DFT results

compound, symmetry, method, calculated band gap [eV], measured
cubic CsSnCl3, Pm-3m, DFT-PBE, 1.01, "band gap = 2.83 eV (cubic perovskite, powder, 300 K, UV-visible diffuse reflectance)"
orthorhombic SnCs2P2, Ibam, DFT-PBE, 1.20, -
K2Si4S9, P1, DFT-HSE06, 3.60, -
rhombohedral sodium antimony hexafluoride, R-3, DD-r²SCANH with spin-orbit coupling, 12.50, -
trigonal Ir3SeBr7, P3m1, r²SCAN+rVV10, 1.44, -
ZrV2H4, I41/a, r²SCAN+D4, 0.00, -
hexagonal AgLi2B2, P-6m2, DFT-r2SCAN, 0.00, -
orthorhombic SnHfO4, Pnc2, DFT-HSE06, 4.84, -
trigonal Pa2LuBa2CsO9, P-3m1, DFT-HSE06, 5.18, -
orthorhombic TaCsSe3, Cmc21, r²SCAN+rVV10, 0.09, -
monoclinic Fe3(HPO4)2(OH)5·2H2O, Cm, r²SCAN+U+rVV10, 2.54, -
defect chalcopyrite mercury indium selenide, -, DFT-HSE06, 1.45, band gap = 1.45 eV
orthorhombic Al2MgLi2Te5, C2221, DFT-HSE06, 3.21, -
cubic AuScSi, F-43m, DFT-HSE06, 0.63, -
ReCl5, C2/c, DFT-HSE06, 1.31, -
monoclinic sodium metathioantimonite, C2/c, HSEsol, 1.40, "optical gap = 1.73 eV (at room temperature, by diffuse reflectance, on a powder)"